When SrMgAl<sub>3</sub> (space group I-4m2) is calculated with HSE06, the density of states within about 0.2 eV of the Fermi energy is 0.225 states/eV per atom, the G<sub>VRH</sub> is 39.33 GPa, the Young's modulus E in the Hill approximation is 93.75 GPa, the C<sub>11</sub> is 86.33 GPa, the C<sub>12</sub> is 32.18 GPa and the C<sub>13</sub> is 27.50 GPa.
When InAl<sub>2</sub> (space group P-3m1) is calculated with vdW-DF-cx, the density of states within about 0.2 eV of the Fermi energy is 0.425 states/eV per atom and the ⟨v<sub>F</sub>⟩ is 13.00 10⁵ m/s.
We ran r2SCAN on TaCu4Al5 (space group P4/mmm) and found that its density of states within about 0.2 eV of the Fermi energy is 0.358 states/eV per atom.
We ran r2SCAN on gamma-Nb<sub>4</sub>N<sub>3</sub> (+2.25% shear strain between [001] and [100]) and found that its density of states within about 0.2 eV of the Fermi energy is 0.363 states/eV per atom, its strain-induced change in total energy is 2.039 meV atom⁻¹ and its shear stress σ<sub>s</sub> is 2.410 GPa.
When full-Heusler ZrCo2Ga (space group Fm-3m) (-1% biaxial strain in the (001) plane) is calculated with r2SCAN, the density of states within about 0.2 eV of the Fermi energy is 0.353 states/eV per atom, the ⟨v<sub>F</sub>⟩ is 3.916 10⁵ m/s, the DOS spin polarization near E<sub>F</sub> is 80.37 %, the maximum spin magnetic moment on a single atom is 0.794 Bohr magnetons, the strain-induced change in total energy is 1.912 meV atom⁻¹ and the average in-plane stress (tensile positive) is -2.767 GPa.
We ran r2SCAN on gupeiite (Fe<sub>3</sub>Si) and found that its density of states within about 0.2 eV of the Fermi energy is 0.712 states/eV per atom, its ⟨v<sub>F</sub>⟩ is 4.115 10⁵ m/s, its DOS spin polarization near E<sub>F</sub> is -41.11 %, its G<sub>VRH</sub> is 51.76 GPa, its Young's modulus E in the Hill approximation is 141.3 GPa and its C<sub>11</sub> is 187.6 GPa. When it is measured, the shear modulus is 88 GPa (experimental value quoted from Rausch and Kayser), the Young's modulus is 203.07 GPa and the C11 is 232 GPa (single crystal, 293 K, ultrasonic).
When Co2AgCuAl6 (space group P3m1) (at 3 GPa) is calculated with r2SCAN, the density of states within about 0.2 eV of the Fermi energy is 0.338 states/eV per atom.
We ran rSCAN on PtNiCu<sub>2</sub>Al<sub>6</sub> (space group P3m1) and found that its density of states within about 0.2 eV of the Fermi energy is 0.175 states/eV per atom.